Computed values

r2SCAN+U predicts that O<sub>8</sub>PbU<sub>3</sub> (P-1) has an atomic volume of 13.8 A^3/atom.
r²SCAN predicts that La<sub>3</sub>Sn<sub>4</sub>Zn<sub>4</sub> (C2/m) has an atomic volume of 25.0 A^3/atom.
r2SCAN+U predicts that Cs<sub>8</sub>Fe<sub>2</sub>O<sub>7</sub> (P2<sub>1</sub>/c) has an atomic volume of 24.7 A^3/atom.
r²SCAN predicts that Ca2TmTaO6 (P21/c) has an atomic volume of 12.8 A^3/atom.
r²SCAN predicts that CaMg<sub>15</sub> (P-6m2) has an atomic volume of 23.7 A^3/atom.
r²SCAN predicts that PdSc<sub>3</sub>Zn<sub>8</sub> (R3m) has an atomic volume of 15.8 A^3/atom.
r2SCAN+rVV10 gives ScCeI₆ (P3̄1m) an atomic volume of 43.4 A^3/atom.
r2SCAN+U predicts that CuO<sub>5</sub>RuSr (C2/c) has an atomic volume of 12.6 A^3/atom.
r²SCAN gives CrMn6Al5 (Cmmm) an atomic volume of 13.7 A^3/atom.
As measured, ZrO2 (P21/c) has a volume of 11.73 Å³/atom (298 K, diffraction). r²SCAN predicts that rutile-type ZrO2 (P42/mnm) has an atomic volume of 12.9 A^3/atom.
r²SCAN predicts that ordered VW<sub>0.75</sub>Mo<sub>0.25</sub> (Pmmm) has an atomic volume of 14.4 A^3/atom.
Experimentally, CoH4C6O3 (P-1) has a volume of 12.34 Å³/atom (150 K, diffraction). r2SCAN+rVV10 predicts that CoH<sub>4</sub>C<sub>6</sub>O<sub>3</sub> (P-1) has an atomic volume of 11.4 A^3/atom.
r²SCAN predicts that MgRh<sub>2</sub>Ti (P4/mmm) has an atomic volume of 14.7 A^3/atom.
r2SCAN+rVV10 predicts that Tl2InPaCl8 (P2/m) has an atomic volume of 32.6 A^3/atom.
Measurements on Hg3HfSe2Cl6 (P21/c) find a volume of 27.10 Å³/atom (diffraction). r2SCAN+rVV10 gives Hg3HfSe2Cl6 (P-3m1) an atomic volume of 28.4 A^3/atom.
r²SCAN gives Cu<sub>6</sub>MgSc<sub>5</sub> (Immm) an atomic volume of 16.7 A^3/atom.
r2SCAN+rVV10 predicts that Pu<sub>2</sub>Rb<sub>3</sub>ScTe<sub>6</sub> (C2/m) has an atomic volume of 37.0 A^3/atom.
r2SCAN+rVV10 predicts that HI<sub>2</sub>Pr (R3m) has an atomic volume of 29.0 A^3/atom.
r²SCAN gives Pd9CuAu2 (P4/mmm) an atomic volume of 15.1 A^3/atom.
r²SCAN gives BrCl<sub>5</sub>Li<sub>6</sub> (C2/m) an atomic volume of 17.4 A^3/atom.
Experiment gives Pt3Ta (Pmmn) a volume of 15.39 Å³/atom (diffraction). r²SCAN predicts that Pt<sub>3</sub>Ta (Pmmn) has an atomic volume of 15.6 A^3/atom.
r²SCAN gives EuNRhSi (P4/nmm) an atomic volume of 16.0 A^3/atom.
r²SCAN gives Ba<sub>2</sub>GaIr<sub>2</sub>Sn<sub>3</sub> (Cm) an atomic volume of 26.0 A^3/atom.
r2SCAN+rVV10 gives Ba3SnBr2 (Immm) an atomic volume of 40.5 A^3/atom.